Computed values

ZrGe2SiS8 (Imm2, no. 44), at a pressure of 4 GPa by CHGNet 0.3.0 (machine-learned potential) → atomic volume 19.2 Å³/atom
Ga2AlNAs2 (P3m1, no. 156), under biaxial strain of +0.75% in the (0001) plane by GGA-PBE → atomic volume 19.6 Å³/atom
ordered Rb0.5K0.5HoS2 (C2/m, no. 12) by GGA-PBE → atomic volume 26.9 Å³/atom
HfNbCN (P2/m, no. 10) by r²SCAN → atomic volume 11.5 Å³/atom
Al2NP (P3m1, no. 156), under biaxial strain of -2% in the (0001) plane by r²SCAN → atomic volume 14.5 Å³/atom
Fe2CoNi (P4/mmm, no. 123), under biaxial strain of -0.5% in the (001) plane by MEAM (force field) → atomic volume 11.4 Å³/atom
InAl2BN4 (Amm2, no. 38) by r2SCAN+D3(BJ) → atomic volume 14.4 Å³/atom
Li6NiCl8 (Fm-3m, no. 225) by DFT-LDA → atomic volume 16.1 Å³/atom
Y2AsPS8 (I-4m2, no. 119) by vdW-DF-cx → atomic volume 24.0 Å³/atom
PbTiS3 (Pm-3m, no. 221), at a pressure of 6 GPa by r²SCAN → atomic volume 20.3 Å³/atom
In4Ga3As3Sb4 (Cm, no. 8), at a pressure of 1.5 GPa by DFT-LDA → atomic volume 28.0 Å³/atom
MoS3 (molybdenum(VI) sulfide) (Imma, no. 74) by GGA-PBEsol → atomic volume 18.6 Å³/atom
CuAl2-type In2Cu by SevenNet-0 (machine-learned potential) → atomic volume 20.4 Å³/atom
LuRh3C (Pm-3m, no. 221) by revPBE+U → atomic volume 14.4 Å³/atom
Ag2ZnPbS4 (I-42m) by SevenNet-l3i5 (machine-learned potential) → atomic volume 24.2 Å³/atom
ordered MoS0.75SeTe0.25 (Pm, no. 6), +1% [010] uniaxial strain by PBE+D3(BJ) → atomic volume 19.4 Å³/atom
GaAl2PAs2 (P3m1, no. 156), under biaxial strain of -1% in the (0001) plane by GGA-PBEsol → atomic volume 21.7 Å³/atom
ordered Ge1.5Si0.5C (P3m1, no. 156), at a pressure of 8 GPa by GGA-PBEsol → atomic volume 15.2 Å³/atom
Zr5Al2C3 (R-3m, no. 166), under biaxial strain of +0.5% in the (0001) plane by PET-MAD-S 1.6 (machine-learned potential) → atomic volume 16.7 Å³/atom
PbCd2S3 (Cc, no. 9), -3.6% [010] uniaxial strain by GGA-PBEsol → atomic volume 27.1 Å³/atom
MoSSe (P-6m2) by optB88-vdW → atomic volume 19.9 Å³/atom
CrFeZnGa (P4mm) by PBE+rVV10L → atomic volume 13.3 Å³/atom
Mn3TeO6 (trimanganese tellurate) (R-3, no. 148), -1% [11-20] uniaxial strain by GGA-PBEsol → atomic volume 12.0 Å³/atom [experiment: unstrained Mn3TeO6 (R-3): volume 12.11 Å³/atom (293 K, diffraction)]
ordered Na0.5Li0.5NbO3 (Cmmm, no. 65) by MACE-MPA-0 (machine-learned potential) → atomic volume 12.1 Å³/atom